Simulation summary

* ordered SrTe0.75Se0.25 (space group P2/c): r²SCAN+rVV10 (remark: without LO-TO splitting) highest Γ-point phonon frequency 157 cm^-1
* Te2SeO7 (space group Pmn21): r²SCAN+rVV10 (remark: without LO-TO splitting) highest Γ-point phonon frequency 906 cm^-1
* cobalt platinum fluoride (CoPtF6) (space group R-3): r²SCAN+U (remark: without LO-TO splitting) highest Γ-point phonon frequency 593 cm^-1
* silver fluoride (Ag5F7) (space group P-1): PBEsol+U (remark: has imaginary modes; without LO-TO splitting) highest Γ-point phonon frequency 386 cm^-1
* nickel silicide (Ni5Si) (space group Cmmm): DFT (r2SCAN) (remark: without LO-TO splitting) highest Γ-point phonon frequency 333 cm^-1
* β-lithium alanate: r²SCAN+rVV10 (remark: without LO-TO splitting) highest Γ-point phonon frequency 1789 cm^-1; vs measured: LiAlH4 (alpha, monoclinic, P21/c): highest zone-centre phonon 1829 cm⁻¹ (powder, 300 K, Raman spectroscopy)
* Na4BiIn3S8 (space group R-3m): DFT (r2SCAN) (remark: without LO-TO splitting) highest Γ-point phonon frequency 297 cm^-1
* rubidium vanadium sulfide (RbV5S8) (space group Cm): DFT (r2SCAN) (remark: without LO-TO splitting) highest Γ-point phonon frequency 405 cm^-1